First-principles data

β-SnS (space group Cmcm), +0.8% [010] uniaxial strain | rev-vdW-DF2 | strong-absorption edge at α = 10 × 10⁴ cm⁻¹ 1.308 eV | reflectivity R(λ = 589 nm) 54.42 % | real refractive index (589 nm) 5.262 | extinction coefficient κ (λ = 589 nm) 2.639 | real refractive index (193 nm) 0.945 | extinction coefficient κ (λ = 193 nm) 1.978 [experiment: unstrained SnS (orthorhombic): refractive index = 3.6 (single crystal, infrared, extrapolated to zero wavelength, excluding lattice and free-carrier parts, infrared reflection)]
α-CO (space group P2₁3), -1.2% [001] uniaxial strain | r²SCAN+D3(BJ) | strong-absorption edge at α = 10 × 10⁴ cm⁻¹ 6.415 eV | reflectivity R(λ = 589 nm) 3.095 % | real refractive index (589 nm) 1.427 | extinction coefficient κ (λ = 589 nm) 0.000 | real refractive index (193 nm) 1.920 | extinction coefficient κ (λ = 193 nm) 0.147 [experiment: CO (P213): refractive index = 1.3 (film, at 632.8 nm, 20 K, laser interferometry)]
Al₂Ga₃P₄Sb (space group R3m) | r²SCAN | strong-absorption edge at α = 10 × 10⁴ cm⁻¹ 2.613 eV | reflectivity R(λ = 589 nm) 32.00 % | real refractive index (589 nm) 3.602 | extinction coefficient κ (λ = 589 nm) 0.092 | real refractive index (193 nm) 1.486 | extinction coefficient κ (λ = 193 nm) 2.777
Föppl-structure LiO, uniaxial [11̄00] strain of +1.5%, laterally clamped | PBEsol | strong-absorption edge at α = 10 × 10⁴ cm⁻¹ 4.134 eV | reflectivity R(λ = 589 nm) 10.87 % | real refractive index (589 nm) 1.983 | extinction coefficient κ (λ = 589 nm) 0.025 | real refractive index (193 nm) 1.837 | extinction coefficient κ (λ = 193 nm) 0.016
Tl₂SrBaI₆ (space group R3), +1.5% [0001] uniaxial strain | PBEsol | strong-absorption edge at α = 10 × 10⁴ cm⁻¹ 3.611 eV | reflectivity R(λ = 589 nm) 15.43 % | real refractive index (589 nm) 2.294 | extinction coefficient κ (λ = 589 nm) 0.000 | real refractive index (193 nm) 1.376 | extinction coefficient κ (λ = 193 nm) 1.415
InAl₃P₄S₁₂Se₄ (space group P1) | LAK | strong-absorption edge at α = 10 × 10⁴ cm⁻¹ 3.713 eV | reflectivity R(λ = 589 nm) 17.66 % | real refractive index (589 nm) 2.450 | extinction coefficient κ (λ = 589 nm) 0.000 | real refractive index (193 nm) 2.190 | extinction coefficient κ (λ = 193 nm) 1.339
Cu₂SO₃ (space group P2₁/c) | PBEsol | strong-absorption edge at α = 10 × 10⁴ cm⁻¹ 2.230 eV | reflectivity R(λ = 589 nm) 24.23 % | real refractive index (589 nm) 2.889 | extinction coefficient κ (λ = 589 nm) 0.358 | real refractive index (193 nm) 1.863 | extinction coefficient κ (λ = 193 nm) 0.858
Li4SnSiS6 (space group P1), +1.5% uniaxial strain along [100] | r²SCANh | strong-absorption edge at α = 10 × 10⁴ cm⁻¹ 3.833 eV | reflectivity R(λ = 589 nm) 13.87 % | real refractive index (589 nm) 2.187 | extinction coefficient κ (λ = 589 nm) 0.000 | real refractive index (193 nm) 2.616 | extinction coefficient κ (λ = 193 nm) 1.145
Sr2HfTiO6 (space group P4/mmm), at 5 GPa | PBEsol | strong-absorption edge at α = 10 × 10⁴ cm⁻¹ 3.228 eV | reflectivity R(λ = 589 nm) 18.24 % | real refractive index (589 nm) 2.491 | extinction coefficient κ (λ = 589 nm) 0.003 | real refractive index (193 nm) 2.583 | extinction coefficient κ (λ = 193 nm) 0.897
SnAsS₃ (space group C2/m) | B3PW91 | strong-absorption edge at α = 10 × 10⁴ cm⁻¹ 2.787 eV | reflectivity R(λ = 589 nm) 28.60 % | real refractive index (589 nm) 3.299 | extinction coefficient κ (λ = 193 nm) 2.034
Pb₃GeSe₄ (space group I4/mmm), fixed Pb₃SnSe₄ cell | PBEsol | strong-absorption edge at α = 10 × 10⁴ cm⁻¹ 1.103 eV | reflectivity R(λ = 589 nm) 62.22 % | real refractive index (589 nm) 5.877 | extinction coefficient κ (λ = 589 nm) 3.865 | real refractive index (193 nm) 1.093 | extinction coefficient κ (λ = 193 nm) 1.266
Zn₃Se₂Te (space group I4̄m2), uniaxial [100] strain of +3%, laterally clamped | PBE0-1/3 | strong-absorption edge at α = 10 × 10⁴ cm⁻¹ 4.167 eV | reflectivity R(λ = 589 nm) 18.11 % | real refractive index (589 nm) 2.482 | extinction coefficient κ (λ = 589 nm) 0.000 | real refractive index (193 nm) 3.074 | extinction coefficient κ (λ = 193 nm) 1.212
CuNCO (space group Pm) | GW (G₀W₀@HSE06) | strong-absorption edge at α = 10 × 10⁴ cm⁻¹ 2.888 eV | reflectivity R(λ = 589 nm) 19.85 % | real refractive index (589 nm) 2.607 | extinction coefficient κ (λ = 589 nm) 0.000 | real refractive index (193 nm) 2.124 | extinction coefficient κ (λ = 193 nm) 1.393
TaAlSr₂O₆ (space group P4/mmm), P4/mmm ordering, 67% unlike pairs | HSE06 | strong-absorption edge at α = 10 × 10⁴ cm⁻¹ 5.257 eV | reflectivity R(λ = 589 nm) 10.91 % | real refractive index (589 nm) 1.987 | extinction coefficient κ (λ = 589 nm) 0.000 | real refractive index (193 nm) 2.507 | extinction coefficient κ (λ = 193 nm) 0.603
ZrHfSi₄C₆ (space group Cm) | SG4 | strong-absorption edge at α = 10 × 10⁴ cm⁻¹ 2.138 eV | reflectivity R(λ = 589 nm) 37.80 % | real refractive index (589 nm) 4.142 | extinction coefficient κ (λ = 589 nm) 0.442 | real refractive index (193 nm) 2.381 | extinction coefficient κ (λ = 193 nm) 1.665
Al₂BiLaO₆ (space group P3̄m1) | evGW0@r²SCAN | strong-absorption edge at α = 10 × 10⁴ cm⁻¹ 5.371 eV | reflectivity R(λ = 589 nm) 11.66 % | real refractive index (589 nm) 2.037 | extinction coefficient κ (λ = 589 nm) 0.000 | real refractive index (193 nm) 2.482 | extinction coefficient κ (λ = 193 nm) 0.812
InB₃N₂P₂ (space group Pmm2), biaxially strained by +3% in the (010) plane, cell otherwise fixed | mBJ | strong-absorption edge at α = 10 × 10⁴ cm⁻¹ 1.256 eV | reflectivity R(λ = 589 nm) 31.61 % | real refractive index (589 nm) 2.949 | extinction coefficient κ (λ = 589 nm) 1.286 | real refractive index (193 nm) 1.999 | extinction coefficient κ (λ = 193 nm) 0.782
SbP₃ (space group R3) | HSEsol | strong-absorption edge at α = 10 × 10⁴ cm⁻¹ 1.542 eV | reflectivity R(λ = 589 nm) 48.05 % | real refractive index (589 nm) 4.932 | extinction coefficient κ (λ = 589 nm) 1.670 | real refractive index (193 nm) 1.547 | extinction coefficient κ (λ = 193 nm) 2.738
PbLa₂I₂ (space group R3̄m) | GW (G₀W₀@r²SCAN) | strong-absorption edge at α = 10 × 10⁴ cm⁻¹ 0.955 eV | reflectivity R(λ = 589 nm) 25.29 % | real refractive index (589 nm) 2.477 | extinction coefficient κ (λ = 589 nm) 1.083 | real refractive index (193 nm) 1.634 | extinction coefficient κ (λ = 193 nm) 1.732
NaCsI₂O₆ (space group Pm) | DD-RSH-CAM | strong-absorption edge at α = 10 × 10⁴ cm⁻¹ 6.539 eV | reflectivity R(λ = 589 nm) 6.925 % | real refractive index (589 nm) 1.714 | extinction coefficient κ (λ = 589 nm) 0.000 | real refractive index (193 nm) 2.187 | extinction coefficient κ (λ = 193 nm) 0.107
Mg₅S₄Te (space group I4̄) | HSEsol | strong-absorption edge at α = 10 × 10⁴ cm⁻¹ 4.552 eV | reflectivity R(λ = 589 nm) 13.34 % | real refractive index (589 nm) 2.151 | extinction coefficient κ (λ = 589 nm) 0.000 | real refractive index (193 nm) 2.695 | extinction coefficient κ (λ = 193 nm) 1.684
Al₅InAs₄P₂ (space group P3m1), under 4 GPa pressure | DD-r²SCANH | strong-absorption edge at α = 10 × 10⁴ cm⁻¹ 3.758 eV | reflectivity R(λ = 589 nm) 24.68 % | real refractive index (589 nm) 2.975 | extinction coefficient κ (λ = 589 nm) 0.000 | real refractive index (193 nm) 2.156 | extinction coefficient κ (λ = 193 nm) 3.089
Ca₂TeSe₂ (space group I4/mmm) | PBEsol | strong-absorption edge at α = 10 × 10⁴ cm⁻¹ 1.715 eV | reflectivity R(λ = 589 nm) 34.57 % | real refractive index (589 nm) 3.717 | extinction coefficient κ (λ = 589 nm) 0.687 | real refractive index (193 nm) 1.702 | extinction coefficient κ (λ = 193 nm) 1.867
BiCs₄PO₅ (space group Cm) | DD-RSH-CAM | strong-absorption edge at α = 10 × 10⁴ cm⁻¹ 3.789 eV | reflectivity R(λ = 589 nm) 8.808 % | real refractive index (589 nm) 1.844 | extinction coefficient κ (λ = 589 nm) 0.000 | real refractive index (193 nm) 2.005 | extinction coefficient κ (λ = 193 nm) 0.598